Simulation summary

1. TaNbO₅ [P1]: MACE-MPA-0+D3(BJ) (machine-learned potential) V/N 13.1 A^3/atom
2. CaMgNH [C2]: GGA-PBE V/N 13.3 A^3/atom
3. InGa₃N₄ [P3m1], -2% uniaxial deformation along [0001]: PBE+D4 V/N 12.3 A^3/atom
4. TiNb₃Co₈ [P4̄m2]: MACE-MPA-0 (machine-learned potential) V/N 12.7 A^3/atom
5. sulfur [P3₁21]: HSE calculated band gap 2.31 eV; vs measured: S (Fddd): band gap 2.5 eV
6. LuInGa₂O₆ [R3]: HSE06@PBE calculated smallest valence-to-conduction band gap at the same k-point 4.438 eV
7. beta-iron monoboride: MS2 near-Fermi-level density of states (DOS, window half-width ≈ 0.2 eV) 0.551 states/eV per atom, spin polarisation near the Fermi level -60.23 %, highest spin magnetic moment among all atomic sites 1.230 μB; vs measured: ordered moment 1.1 μB (for Fe, 4 K, magnetisation)
8. Co5Ni2Cu [P3m1]: EAM (force field) (remark: without LO-TO splitting) highest phonon wavenumber at q = 0 (without LO–TO splitting) 314 cm⁻¹
9. Cd3SO6 [P21/m]: rev-vdW-DF2 V/N 13.2 A^3/atom
10. Ni3SnBi [P-6m2]: GGA-PBE V/N 16.7 A^3/atom
11. layered Li2MnO3 [C2/m], +0.75% uniaxial strain along [100]: GGA-PBEsol (remark: not the ground state) V/N 8.1 A^3/atom; vs measured: unstrained Li2MnO3 (C2/m): volume 8.24 Å³/atom (diffraction)
12. lead titanate [Amm2], biaxial ε∥ = -2%, (001) plane: GLLB-SC calculated smallest valence-to-conduction band gap at the same k-point 4.089 eV
13. Hf₄NbN₅ [I4/mmm], biaxial ε∥ = +3%, (001) plane: GGA-PBEsol lattice parameter a 3.255 Å, cell length c 22.19 Å, D_calc 12.39 g/cc, mean distance to the closest neighbouring atom 2.204 Å, shortest center-to-vertex distance in the N coordination polyhedron 2.161 Å, distance from N to its farthest first-shell neighbor 2.302 Å
14. monoclinic gallium(III) selenide, biaxial ε∥ = -0.75%, (001) plane: PET-MAD-S 1.6 (machine-learned potential) V/N 24.9 A^3/atom; vs measured: unstrained Ga2Se3 (Cc): volume 24.56 Å³/atom (diffraction)
15. HfTaC₂ [P4/mmm]: GGA-PBEsol elastic modulus C13 118.6 GPa, elastic modulus C33 670.1 GPa, elastic modulus C44 189.1 GPa, isotropic Poisson ratio (VRH) 0.209, longitudinal wave speed cL in a polycrystal 6.534 km s⁻¹, transverse acoustic velocity vT in polycrystalline form 3.965 km s⁻¹
16. PbSiGe₂ [Pmm2], strained +4.5% in shear between [100] and [001]: r²SCAN near-Fermi-level density of states (DOS, window half-width ≈ 0.2 eV) 0.059 states/eV per atom
17. molybdenum phosphide [P6₃/mmc]: GGA-PBEsol V/N 14.1 A^3/atom; vs measured: MoP (P-6m2): volume 14.35 Å³/atom (diffraction)
18. B₆N₅P [P6̄2m]: SCAN calculated band gap 1.43 eV
19. BiInSe₃, two-dimensional crystal: r²SCAN (remark: doubtful) ionization potential 6.42 eV
20. InGaPBi [R3m]: r²SCAN calculated band gap 0.00 eV
21. IrSnO₄ [Cmmm]: MACE-MPA-0 (machine-learned potential) bulk modulus B 194 GPa
22. PbCdSSe [P3m1]: PET-MAD-S 1.6 (machine-learned potential) frequency of the lowest Γ-point optical mode (negative values denote imaginary frequencies) -30.60 cm⁻¹
23. aluminum chloride [R3̄c]: GGA-PBE (remark: without LO-TO splitting) highest phonon wavenumber at q = 0 (without LO–TO splitting) 350 cm⁻¹
24. AlW [Cmmm], on the lattice of TiW: MACE-MPA-0 (machine-learned potential) (remark: without LO-TO splitting) highest phonon wavenumber at q = 0 (without LO–TO splitting) 218 cm⁻¹
25. CsMgBr3 [P63/mmc]: r²SCAN me* 0.32 m0
26. RbCuO [I4/mmm]: GGA-PBEsol D_calc 4.317 g/cc, mean distance to the closest neighbouring atom 2.148 Å, lattice parameter a 9.381 Å, cell length c 5.770 Å, Rb-site bond length averaged over the 4 nearest neighbours 2.854 Å; vs measured: a = 9.541, c = 5.812 Å (diffraction)
27. Pb₂LaTaO₆ [R3̄], lattice fixed to that of Ba₂LaTaO₆: GGA-PBE calculated band gap 2.84 eV
28. Ni₂MnGa [I4/mmm]: GGA-PBEsol total magnetic moment per atom 1.01 μB/atom; vs measured: Ni2MnGa (Fm-3m): saturation moment per atom 1 μB (bulk samples)
29. Ce₂BiO₂ [I4/mmm]: GGA-PBE total magnetic moment per atom 0.21 μB/atom
30. GaAl₂P₂As [Imm2], strained +4.5% in shear between [001] and [100]: CHGNet 0.3.0+D3(BJ) (machine-learned potential) frequency of the lowest Γ-point optical mode (negative values denote imaginary frequencies) 61.24 cm⁻¹
31. Mg3ZnSi4P8 [P1]: GGA-PBEsol V/N 20.3 A^3/atom
32. SnSSe, sheet, -2% biaxial strain in its plane: HSE06@PBE calculated smallest valence-to-conduction band gap at the same k-point 2.158 eV